First-principles data

formula & symmetry & case & functional & remark & calculated energy gap [eV] & lab value \\
\hline
RbPO3 & Cmcm & - & HSE & - & 6.36 & - \\
Rb$_{2}$LiScF$_{6}$ & Fm$\bar{3}$m & - & HSE & - & 9.39 & - \\
TmAlO3 & Pnma & - & GGA-PBE & 4f levels left out & 5.84 & - \\
Mn(NH$_{3}$)Te & P2$_{1}$/m & - & r2SCAN+rVV10 & - & 2.31 & - \\
Sr$_{2}$HgF$_{6}$ & Immm & - & an optimally tuned hybrid with spin-orbit coupling & - & 7.46 & - \\
PbTcO$_{3}$ & R$\bar{3}$c & - & r²SCAN & - & 1.40 & - \\
CaMn2O4 & P21/m & - & r2SCAN+U+rVV10 & - & 1.73 & - \\
CsTlO$_{2}$ & R3m & - & HSE & - & 2.14 & - \\
GaSeBr & P21/c & - & DD-r2SCANH with spin-orbit coupling & - & 4.16 & - \\
Rb$_{2}$Be$_{2}$O$_{3}$ & I2$_{1}$3 & - & HSE & - & 4.16 & - \\
InAlP$_{2}$ & Pna2$_{1}$ & - & r2SCAN+rVV10 & - & 2.09 & Al0.5In0.5P (alloy, F-43m): smallest direct gap 2.69 eV (film, 5 K) \\
SrCuSF & Cmcm & - & DD-r2SCANH with spin-orbit coupling & - & 2.68 & SrCuSF (P4/nmm): band gap 3.1 eV \\
KNaSO$_{4}$ & Cc & - & HSE & - & 6.73 & - \\
W16O43Cl10 & P2 & - & r²SCAN & - & 2.18 & - \\
NaCr$_{3}$Se$_{3}$S$_{2}$ & P2$_{1}$/m & - & GGA-PBE & - & 0.68 & - \\
Ag$_{2}$CdO$_{4}$ & P2/c & - & HSE & - & 1.34 & - \\
BaCuGaH$_{6}$ & P3m1 & - & HSE & - & 1.58 & - \\
Ca2Ni2GaSi3 & Amm2 & - & r²SCAN & - & 0.00 & - \\
AcTeBr & Pnma & - & HSE & - & 1.72 & - \\
Be$_{2}$SiO$_{4}$ & Cmmm & - & HSE & - & 9.46 & Be2SiO4 (R-3): band gap 8.5 eV (single crystal, 300 K, estimate from VUV reflection and luminescence excitation spectra) \\
BaCu$_{2}$Ge$_{2}$ & P4/nmm & - & r²SCAN & - & 0.00 & - \\
Sr$_{2}$Lu$_{2}$S$_{5}$ & Amm2 & - & r2SCAN+rVV10 & - & 0.88 & - \\
NaCuS & Cmme & - & HSE & - & 2.52 & - \\
matlockite-type SrBrF & P4/nmm & - & DD-r2SCANH with spin-orbit coupling & - & 7.96 & - \\
CaAu2GaAl & P4/nmm & - & r²SCAN & - & 0.00 & - \\
Cs$_{4}$Mn$_{3}$F$_{13}$ & P4/mmm & - & HSE & - & 1.28 & - \\
LiMg$_{2}$Si & Fm$\bar{3}$m & - & HSE & - & 0.00 & - \\
Al$_{5}$C$_{3}$N & R$\bar{3}$m & ISPIN = 1 & r²SCAN & - & 0.00 & Al5C3N (alloy, P63/mmc): band gap 2.2 eV \\
Mn$_{7}$Be$_{4}$Si$_{10}$ & I4/mmm & - & GGA-PBEsol & - & 0.00 & - \\
orthorhombic GeS & Pnma & - & DD-RSH-CAM with spin-orbit coupling & - & 1.79 & band gap 1.59 eV (single crystal, room-temperature absorption) \\
Ba$_{2}$CaMoO$_{6}$ & Fm$\bar{3}$m & - & r2SCANh & - & 3.32 & - \\
Cs$_{2}$Ge$_{2}$O$_{3}$ & R$\bar{3}$m & - & HSE & - & 1.90 & - \\